Within DFT-HSE06, MgBe8C3N2 (P-3m1) is found to have a calculated energy gap of 2.55 eV.
titanyl fluoride (#14) was studied in r²SCAN+rVV10, where its calculated energy gap equals 3.65 eV. Measurements on TiOF2 (cubic, Pm-3m) find a band gap of 2.97 eV (powder, UV-Vis diffuse reflectance).
Zr5O2N4I4 (#164) was studied in DFT-HSE06, where its calculated energy gap equals 1.45 eV.
Within r²SCAN+U, Ti3SiO6 (#2) is found to have a calculated energy gap of 1.22 eV.
Within DFT-r2SCAN, CaAl4As4S (R-3m) is found to have a calculated energy gap of 0.26 eV.
Mg2CoSe3 (Pmmn) was studied in r²SCAN+rVV10, where its calculated energy gap equals 0.00 eV.
Bi2CuAlS5 (#36) was studied in r²SCAN+rVV10, where its calculated energy gap equals 0.84 eV.
Ca3ZnO (#221) was studied in DFT-r2SCAN, where its calculated energy gap equals 0.00 eV.
Within DFT-r2SCAN, Cu3VO6 (#2) is found to have a calculated energy gap of 0.18 eV.
AuRuF7 (P-1) was studied in r²SCAN+rVV10, where its calculated energy gap equals 1.26 eV.
Within r²SCAN+rVV10, PtHfTeSe6 (#156) is found to have a calculated energy gap of 0.39 eV.
Within DFT-r2SCAN, NaPb3PmO5 (Pmna) (remark: 4f levels left out) is found to have a calculated energy gap of 2.41 eV.
Within DFT-HSE06, Cs12GaGe4NbS18 (#8) is found to have a calculated energy gap of 1.63 eV.
Within DFT-r2SCAN, Zr8CrCo15 (#166) is found to have a calculated energy gap of 0.00 eV.
MgTi3O4 (P-1) was studied in r²SCAN+U, where its calculated energy gap equals 0.89 eV.
Ac4Ni3Pt2Hf5Ge4As2F10 (R3m) was studied in DFT-HSE06, where its calculated energy gap equals 0.37 eV.